Simulation summary

[r²SCANh] ZnIn2SnO6 [Ibca]: computed minimum direct band gap = 2.46 eV, computed fundamental gap including spin–orbit effects = 2.46 eV, calculated density = 6.90 g/cc, decomposition energy ΔE_d (compound minus competing phases) = 31 meV atom⁻¹
[r²SCAN+rVV10] Pb3Au [I-42m, #121]: formation energy = -0.06 eV/atom [lab value: formation enthalpy = -6.399 kJ/mol (298 K, drop solution calorimetry in liquid lead)]
[r²SCAN, for the best-conducting or the mean polarisation] Zr3O [R32, #155] (remark: above a zero of ε1 at 0.27 eV that is too damped to count): first plasmon energy E_p (best-conducting or mean polarisation) = 14.81 eV
[r²SCAN, for the best-conducting or the mean polarisation] Pd2SbTe [P-6m2, #187], wavelength: 633, thickness: 10 (remark: above a zero of ε1 at 3.82 eV that is too damped to count): first plasmon energy E_p (best-conducting or mean polarisation) = 16.76 eV
[Boltzmann equation in r²SCAN+rVV10] SnGa4Sb2Te [I-42m, #121]: wave-like tunneling fraction of the lattice thermal conductivity at 300 K from the Boltzmann transport equation with r2SCAN = 1.04 %, r2SCAN+rVV10 anisotropy ratio (max/min) of the lattice thermal conductivity at 300 K = 1.11, minimum over directions of the lattice thermal conductivity (LTC) at 300 K using r²SCAN with a dispersion correction = 13.39 W m⁻¹ K⁻¹, mean phonon Γ/ω (r2SCAN+vdW, 300 K) = 0.7 %, average lattice thermal conductivity at 300 K from the Boltzmann transport equation with r2SCAN = 14.39 W m⁻¹ K⁻¹
[r²SCANh] AlTaO4 [Pbcn]: computed electronic band gap = 4.80 eV
[DFT-r2SCAN] Fe7Si [Fm-3m, #225]: maximum magnetic moment on an individual atom = 2.92 μ_B, volume magnetization μ_0M = 2.29 T, magnitude of the spin polarization at the Fermi level = 29 %, magnetic energy difference ΔE = E_other − E_FM (lowest-energy other order) = 119 meV per magnetic atom
[DFT-r2SCAN] Co5Al6 [Immm]: calculated density = 5.65 g/cc, decomposition energy ΔE_d (compound minus competing phases) = 47 meV atom⁻¹, cohesive energy per atom = 4.57 eV/atom, N(E_F) = 0.31 per eV per atom
[DFT-HSE06] AlSb [F-43m]: computed electronic band gap = 1.76 eV [lab value: band gap = 1.58 eV (indirect)]
[r²SCAN+rVV10] NiSrAs2 (111) [Cmcm, #63], non-spin-polarized: WF = 3.99 eV
[DFT-HSE06] SrBa5O6 [C2/m, #12]: computed minimum direct band gap = 3.46 eV, calculated density = 5.88 g/cc, decomposition energy ΔE_d (compound minus competing phases) = 12 meV atom⁻¹
[perturbation theory (r²SCAN)] BiGeTe3 [P-31m], temperature: 600, bands: hse06, carriers: electrons, doping: 19: ion-clamped dielectric constant passed to AMSET = 14.8